Simulation summary

According to PET-MAD-S 1.6 (machine-learned potential), Ba2SrSb2 in P-3m1 (remark: without LO-TO splitting) has a highest-frequency Γ mode without LO–TO splitting of 125 cm-1. According to SevenNet-0 (machine-learned potential), Na2In2SiGe3O12 in P1 has an incompressibility of 79 GPa. According to DFT-PBEsol, PbTlYI6 in P312 has an ε_∞ (isotropic average) of 5.219, a static refractive index n(0) averaged over directions of 2.284 and an extraordinary minus ordinary refractive index of -0.109. At the DFT-PBEsol level, D022 Ni3V (+1.6% uniaxial strain parallel to [001]) shows a calculated energy band gap of 0.00 eV. According to r2SCAN+SOC, SnGe12Si3 in P3m1 (+1.5% biaxial strain parallel to (0001)) has a calculated energy band gap of 0.00 eV. According to DFT-HSE06, Ga3In2P3As2 in R3m (+0.5% biaxial strain parallel to (11-20)) has a calculated energy band gap of 0.87 eV. At the DFT-HSE06 level, PdRuTi4 in P4/mmm (-3% biaxial strain in (001), no Poisson relaxation) (remark: without LO-TO splitting) shows a highest-frequency Γ mode without LO–TO splitting of 370 cm-1. According to DFT-r2SCAN, WAl2O6 in P-31m has a harmonic average of the effective mass of holes over crystal directions of 0.820 m_0. According to GW (G0W0 from r2SCAN), BaSr3Ti4O12 in P4/mmm has a calculated energy band gap of 3.34 eV. Experiment gives Ba0.25Sr0.75TiO3 (alloy, Pm-3m) a band gap of 3.4 eV (film, UV-vis spectrophotometry). At the optB88-vdW level, MoMnTa8 in P-1 (pressurized to 7.5 GPa) shows a density of electronic states g(E) within roughly 0.2 eV on either side of the Fermi level of 0.894 states/eV per atom. According to r2SCAN+SOC, Na3Rb2CsAs2 in R-3m (remark: doubtful: the cell and its end members may not have kept one structure) has a mixing enthalpy with respect to R-3m Cs3Na3As2 and R-3m Rb3Na3As2 of -11.67 meV per atom. According to LDA+U, Al2ZnSe3S in Cm has an electron band mass of 0.38 m_0. According to PET-OMat-S (machine-learned potential), AlCu2ScO4 in P-3m1 has a G_Hill of 48.02 GPa, an isotropic Young's modulus in the Voigt–Reuss–Hill (VRH) scheme of 129.8 GPa, a stiffness matrix element C11 of 210.2 GPa, a stiffness matrix element C12 of 74.13 GPa, a stiffness matrix element C13 of 95.60 GPa and a stiffness matrix element C33 of 435.1 GPa. At the TPSS level, Ge3Si in P-3m1 shows a formation enthalpy of 0.03 eV per atom. According to PET-MAD-S 1.6 (machine-learned potential), RhSrNaF6 in P312 has a G_Hill of 19.96 GPa, an isotropic Young's modulus in the Voigt–Reuss–Hill (VRH) scheme of 53.64 GPa, a stiffness matrix element C11 of 79.95 GPa, a stiffness matrix element C12 of 48.36 GPa, a stiffness matrix element C13 of 49.08 GPa and a stiffness matrix element C33 of 65.80 GPa. According to DFT-HSE06, GaAg2BS4 in I-4 has a calculated energy band gap of 2.79 eV.